tetragonal Al<sub>3</sub>IrW (I4mm, #107) was studied in PBE, where its density equals 10.32 g/cm³, its mean distance to the nearest neighbour equals 2.639 Å, its lattice constant a equals 3.154 Å, its lattice constant c equals 14.78 Å and its mean distance from the Ir site to its 14 nearest neighbours equals 2.844 Å.
Within RPBE, triclinic AlGa<sub>4</sub>In<sub>2</sub>ScSe<sub>12</sub> (P1, #1) is found to have a hole mass (harmonic mean over directions) of 0.819 m_e.
trigonal Al<sub>10</sub>MoNb (P312, #149) was studied in r²SCAN (remark: doubtful: it includes the strain energy of another functional's geometry), where its formation energy equals -0.3 eV per atom.
Within PET-MAD-S 1.6 (machine-learned potential), trigonal Al<sub>3</sub>As<sub>2</sub>Sb (P3m1, #156) is found to have a lowest optical phonon at the zone centre (negative if imaginary) of 55.67 cm⁻¹.
Within LDA, brucite (H<sub>2</sub>MgO<sub>2</sub>) is found to have a bulk modulus of 73 GPa. In the lab, it shows a bulk modulus of 39.6 GPa (brucite).
tetragonal FeO<sub>2</sub>Pb (P4/mmm, #123) was studied in PET-OMat-S (machine-learned potential), where its bulk modulus equals 101 GPa.
Within PBEsol, orthorhombic B<sub>3</sub>NP<sub>2</sub> (Imm2, #44) is found to have a longitudinal speed of sound in a polycrystal of 12.09 km/s, a transverse speed of sound in a polycrystal of 7.765 km/s and an elastic Debye temperature of 1198 K.
α-titanium (P6<sub>3</sub>/mmc, #194) was studied in PBEsol, where its volume equals 17 Å³ per atom. Measurements on it find a volume of 17.66 Å³/atom (diffraction).
Within PET-OMat-S (machine-learned potential), B20 NiSi (P213) (+2% uniaxial strain along [001]) is found to have a volume of 11 Å³ per atom. When unstrained NiSi (Pnma) is measured, the volume is 12.09 Å³/atom (diffraction).
Within PBE+D3(BJ), tetragonal Br<sub>2</sub>CuLi (P-4m2, #115) is found to have a formation energy of -1.0 eV per atom.
Within MS2, trigonal CMoW (P3m1, #156) (-4.5% strain along [1-100], no Poisson relaxation) is found to have a density of states within about 0.2 eV of the Fermi level of 0.467 states/eV per atom and a mean Fermi velocity of 6.773 10⁵ m/s.
Within HSEsol, rhombohedral BiSb<sub>3</sub>Se<sub>3</sub>Te<sub>3</sub> (R3m, #160) (-2.25% (001) biaxial strain) is found to have a calculated band gap of 0.3 eV.
Within PBE+U, orthorhombic Fe<sub>6</sub>K<sub>2</sub>O<sub>7</sub> (Pnnm, #58) is found to have a largest spin moment on one atom of 3.690 μB.
beta′-AuZn was studied in PET-OMat-S (machine-learned potential), where its formation energy equals -0.2 eV per atom. Experiment gives AuZn (Pm-3m) a formation enthalpy of -46.1 kJ/mol (298 K).
Within PBEsol, rhombohedral Co<sub>6</sub>Cu (R-3m, #166) (+1% (0001) biaxial strain) is found to have a lattice constant a of 2.480 Å, a lattice constant c of 42.14 Å, a density of 9.260 g/cm³, a mean distance to the nearest neighbour of 2.430 Å, a shortest distance from Co to its first shell of neighbours of 2.414 Å and a longest distance from Co to its first shell of neighbours of 2.527 Å.
Within PBEsol, MgNiTi2O6 (R3) (at 5 GPa) is found to have a net magnetic moment of 0.2 μB per atom.